{"compound": "PtAgCu2", "space_group": "R-3m", "method": "DFT (PBEsol)", "D(E) averaged from about 0.4 eV below to about 0.4 eV above EF [states/eV per atom]": 0.370}
{"compound": "ZnO2", "space_group": "Pa-3", "lab value": "ZnO2 (Pa-3): band gap = 4.6 eV (nanostructure, optical absorption)", "method": "evGW@r2SCAN", "computed max. energy gap near EF [eV]": 6.244, "computed energy separation between the highest filled and lowest empty states [eV]": 6.244}
{"compound": "(100)-oriented As4 Be1 Sn2 Zn1 surface", "space_group": "I-4, tetragonal", "system": "t_film = 8.6 Å", "method": "DFT-LDA", "EA [eV]": 4.26}
{"compound": "Cl6 Na1 Tl2 Y1", "space_group": "R-3, rhombohedral", "system": "neutral vacancy on the Y sublattice, 40 atoms per supercell", "method": "AM05", "net spin magnetisation per cell [Bohr magnetons]": 0.999, "maximum local spin moment [Bohr magnetons]": 0.279}
{"compound": "Al3 Cu2 Pt1 Zr3", "space_group": "P-62m, hexagonal", "method": "EAM (force field)", "remark": "doubtful: it relaxed to a cell whose proportions differ from the given one's by over 8%", "C44 [GPa]": 31.53, "ν_VRH": 0.412, "speed of sound (longitudinal, polycrystalline) [km/s]": 4.389, "shear sound speed (polycrystalline) [km/s]": 1.696, "Debye temperature ΘD from the average sound velocity [K]": 221.8}
{"compound": "ScNiAl2", "space_group": "Cmcm", "system": "(001) surface, 16.6 Å film", "method": "hybrid DFT (HSE06)", "remark": "doubtful: it includes the strain energy of another functional's geometry", "E_surf [J/m2]": 2.10}
{"compound": "metacinnabar (HgS)", "system": "Rh atom occupying a Hg lattice site, 1/16 substitution", "method": "DFT (r2SCAN)", "net spin magnetisation per cell [Bohr magnetons]": 2.928, "maximum local spin moment [Bohr magnetons]": 1.667}
{"compound": "PtPd6Au", "space_group": "P4/mmm", "system": "Cu substituting for Pt, 1 in 4", "method": "hybrid DFT (HSE06)", "D(E) averaged from about 0.4 eV below to about 0.4 eV above EF [states/eV per atom]": 1.022}
{"compound": "Ca2 Ga4 Ge1 Sn1", "space_group": "Cmmm, orthorhombic", "method": "AM05", "remark": "doubtful: it includes the strain energy of another functional's geometry", "enthalpy of mixing ΔH_mix from the P4/mmm end members CaGa2Sn and CaGa2Ge [meV/atom]": 6.147}
{"compound": "Cd2 Mn1 O6 Sb1", "space_group": "C2/m, monoclinic", "method": "DFT (r2SCAN)", "remark": "not the ground state", "computed max. energy gap near EF [eV]": 0.973, "computed energy separation between the highest filled and lowest empty states [eV]": 0.973}
{"compound": "TiCu5", "space_group": "F-43m", "method": "EAM (force field)", "VRH shear modulus G [GPa]": 47.98, "Young's modulus E in the Hill approximation [GPa]": 125.1, "C11 [GPa]": 155.2, "C12 [GPa]": 82.17, "C44 [GPa]": 57.59, "ν_VRH": 0.304}
{"compound": "As3 Mg4", "space_group": "I-43d, cubic", "method": "PBEsol+SOC", "D(E) averaged from about 0.4 eV below to about 0.4 eV above EF [states/eV per atom]": 0.491}
{"compound": "As1 Ca2 Mg1 Sb1", "space_group": "Cmc21, orthorhombic", "method": "DFT (PBEsol)", "remark": "without LO-TO splitting", "highest-frequency Γ mode without LO–TO splitting [cm⁻¹]": 279}
{"compound": "Zr2Sc16As6P9S3", "space_group": "P-1", "system": "middle pair", "method": "hybrid DFT (HSE06)", "D(E) averaged from about 0.4 eV below to about 0.4 eV above EF [states/eV per atom]": 0.201}
{"compound": "Y2AgGe2", "space_group": "P4/mbm", "method": "DFT-LDA", "D(E) averaged from about 0.4 eV below to about 0.4 eV above EF [states/eV per atom]": 0.462}
{"compound": "As4 La2 Mn1 Pt3", "space_group": "P-4m2, tetragonal", "system": "neutral vacancy on the As sublattice (site 3 of 3), 30 atoms per supercell", "method": "DFT (r2SCAN)", "remark": "not the ground state", "D(E) averaged from about 0.4 eV below to about 0.4 eV above EF [states/eV per atom]": 0.368, "spin polarisation near the Fermi level [%]": -4.56, "net spin magnetisation per cell [Bohr magnetons]": 13.22, "maximum local spin moment [Bohr magnetons]": 4.188}